[SCAN] CoNiGeSi in Pm, #6, (2,2) superlattice: D(E) averaged from about 0.4 eV below to about 0.4 eV above E_F = 0.417 states/eV per atom
[rev-vdW-DF2] CrPI, 2D sheet, bilayer, one layer rotated by 180°, P at the hollow site: D(E) averaged from about 0.2 eV below to about 0.2 eV above E_F = 0.630 states/eV per atom, spin polarization near the Fermi level = 99.03 %, max. atomic spin moment m_s = 2.362 μ_B, binding energy per unit area between the two layers = 0.536 J m-2
[PBE+D3(BJ)] WSTe, 2D sheet, bilayer, 180° twist, S on top of Te: a = 3.325 Å, ⟨d_NN⟩ = 2.525 Å, vertical height h between the lowest and highest atoms = 10.47 Å, centre-to-centre interlayer spacing = 7.065 Å
[rVV10] MnFeNi in I4mm, #107 (remark: not the ground state; doubtful: the run may have ended in a false, metastable or unconverged electronic or spin state): D(E) averaged from about 0.4 eV below to about 0.4 eV above E_F = 1.466 states/eV per atom, spin polarization near the Fermi level = 25.10 %, max. atomic spin moment m_s = 2.153 μ_B
[PBE] W3Mo in P42/mmc, #131: V/N = 16 Å³ per atom
[optB88-vdW] BaAuBi in P63/mmc, #194: V/N = 33 Å³ per atom [experiment: volume 31.84 Å³/atom (diffraction)]
[PET-OMAD-S (machine-learned potential)] BaAl2Ga2 in I4/mmm, #139, (1,1) superlattice: V/N = 22 Å³ per atom
[GFN1-xTB (tight binding)] wurtzite GaP in P63mc: V/N = 23 Å³ per atom [experiment: GaP (F-43m): volume 20.24 Å³/atom (diffraction)]
[PET-OMAD-S (machine-learned potential)] Sc2NbVSi4 in Pm, #6, (1,1) superlattice: V/N = 16 Å³ per atom
[PBEsol] Sc2InN3 in P3m1, #156 (remark: doubtful): reciprocal of the direction-averaged inverse hole effective mass = 0.670 m0
[r²SCAN+rVV10] TaSb2 in C2/m, #12: theoretical band gap = 0.0 eV [experiment: band gap 0 eV (a metal, no gap)]
[LDA] MgSiS3, 2D sheet, double layer, interlayer rotation 180°, S–S eclipsed across the interface (remark: doubtful): work function Φ = 5.2 eV